I3SbZn3 [Pm]
functional: PET-OMat-S (machine-learned potential)
shear modulus (Hill average): 10.07 GPa
Young's modulus (Hill average): 25.30 GPa
Poisson's ratio (Hill average): 0.256
longitudinal speed of sound in a polycrystal: 2.579 km/s
transverse speed of sound in a polycrystal: 1.478 km/s
elastic Debye temperature: 148.1 K

PdSi4Zr4 [C2/m]
functional: PET-OMat-S (machine-learned potential)
shear modulus (Hill average): 84.76 GPa
Young's modulus (Hill average): 211.8 GPa
Poisson's ratio (Hill average): 0.250
longitudinal speed of sound in a polycrystal: 6.407 km/s
transverse speed of sound in a polycrystal: 3.701 km/s
elastic Debye temperature: 472.0 K

DyPtSb [I-4m2]
functional: PBEsol+SOC
density of states within about 0.4 eV of the Fermi level: 1.835 states/eV per atom
largest spin moment on one atom: 4.631 μB
largest orbital moment on one atom, in size: 2.574 μB

B4CrMn [P6/mmm]
functional: r2SCAN+SOC
density of states within about 0.4 eV of the Fermi level: 0.368 states/eV per atom
largest spin moment on one atom: 2.394 μB
largest orbital moment on one atom, in size: 0.006 μB

RbBr (rubidium bromide) [R3m]
functional: DFT-HSE06
calculated smallest direct gap: 5.231 eV
hole mass (harmonic mean over directions): 1.622 m_e
experimental value: RbBr (Fm-3m): band gap = 7.2 eV

O6Pd2SeTe [Cm], +2% uniaxial strain along [010], other dimensions held
functional: DFT (LDA)
calculated smallest direct gap: 0.781 eV

Cu7Ti5 [P-3m1]
functional: SevenNet-l3i5 (machine-learned potential)
shear modulus (Hill average): 42.62 GPa
Young's modulus (Hill average): 116.5 GPa
elastic constant C11: 212.0 GPa
elastic constant C12: 112.5 GPa
elastic constant C13: 113.7 GPa
elastic constant C33: 213.2 GPa

MgCuAlTe3 [Cm]
functional: N12
mean electron effective mass: 0.15 m_e

ordered Ga0.5In0.5CrO4 [P-3m1]
functional: DFT-r2SCAN
formation energy: -1.7 eV/atom

Hg3S2Te [Cc], Cc order
functional: mBEEF
calculated band gap: 0.0 eV

Pd2Sn2Y [I4/mmm]
functional: DFT-HSE06
remark: doubtful: it includes the strain energy of another functional's geometry
formation energy: -0.8 eV/atom

Cu21Ir2Rh [P2/m]
functional: DFT-PBEsol
density of states within about 0.4 eV of the Fermi level: 0.501 states/eV per atom